DFT results

epsilon-FeSi (space group P213) / BLYP / longitudinal speed of sound 7.30 km/s / transverse speed of sound 4.30 km/s / Debye temperature 626 K [measured: Debye temperature 680 K (B20, from elastic constants)]
chalcopyrite ZnGeAs2 (space group I-42d) / vdW-DF3-opt2 / longitudinal speed of sound 4.66 km/s / transverse speed of sound 2.70 km/s / Debye temperature 311 K [measured: transverse speed of sound 2.73 km/s, Debye temperature 263 K (from elastic constants)]
Tl-2212 (Cu2CaBa2Tl2O8) / PBE+D3 / longitudinal speed of sound 4.54 km/s / transverse speed of sound 2.53 km/s / Debye temperature 340 K [measured: Debye temperature 254 K]
C40 VSi2 (space group P6422, no. 181) / vdW-DF3-opt2 / longitudinal speed of sound 8.96 km/s / transverse speed of sound 5.65 km/s / Debye temperature 793 K [measured: longitudinal speed of sound 8.76 km/s (by ultrasonic measurement), transverse speed of sound 5.54 km/s (by ultrasonic measurement), Debye temperature 660 K (calorimetric, low-temperature specific heat)]
rock-salt YS (space group Fm-3m, no. 225) / PBE+D3 / longitudinal speed of sound 5.79 km/s / transverse speed of sound 3.10 km/s / Debye temperature 349 K [measured: longitudinal speed of sound 5.794 km/s (single crystal, isotropic average of ultrasonic single-crystal elastic constants), transverse speed of sound 3.18 km/s (from the elastic constants, on a single crystal), Debye temperature 370 K (from elastic constants, calculated from measured sound velocities, sound velocity)]
hcp Tc (space group P63/mmc) / PBE / longitudinal speed of sound 6.52 km/s / transverse speed of sound 3.46 km/s / Debye temperature 472 K [measured: longitudinal speed of sound 6220 m/s (hcp, polycrystal, 298 K), transverse speed of sound 3270 m/s (hcp, polycrystal, 298 K), Debye temperature 411 K (A3)]
B33 NiZr (space group Cmcm, no. 63) / PBEsol / longitudinal speed of sound 5.13 km/s / transverse speed of sound 2.23 km/s / Debye temperature 290 K [measured: Debye temperature 270 K (CrB type)]
hexagonal WC / vdW-DF2 / longitudinal speed of sound 6.71 km/s / transverse speed of sound 4.09 km/s / Debye temperature 600 K [measured: longitudinal speed of sound 6900 m/s, transverse speed of sound 4.18 km/s (ultrasonic), Debye temperature 621 K (calorimetric, per gram-atom of alloy, low-temperature heat capacity)]